First-principles data

We ran rVV10 on monoclinic C31H19N3 (space group Cc) (P = 1.5 GPa) and found that its volume is 9.1 Å³/atom. Measurements on C31H19N3 (Cc) at ambient pressure find a volume of 10.31 Å³/atom (102 K, diffraction).
We ran DFT-r2SCAN on rhombohedral Ga6AlP6Sb (space group R3m) and found that its volume is 21.4 Å³/atom.
When PdPt4Ni3 (space group I4/mmm) is calculated with DFT-r2SCAN, the volume is 13.7 Å³/atom.
We ran SevenNet-0 (machine-learned potential) on orthorhombic Rh3Co4Ti (space group Pmm2) and found that its volume is 12.7 Å³/atom.
We ran DFT-PBEsol on tetragonal SrMg2SnGe (space group I4mm) and found that its volume is 25.2 Å³/atom.
When monoclinic NiPd2 (space group C2/m) (P = 16 GPa) is calculated with DFT-r2SCAN, the volume is 12.7 Å³/atom.
We ran DFT-PBEsol on orthorhombic YNiAlGa (space group Cmc21) and found that its volume is 17.0 Å³/atom.
We ran DFT-PBEsol on cubic Mn2Ir (space group Fd-3m) and found that its volume is 11.6 Å³/atom.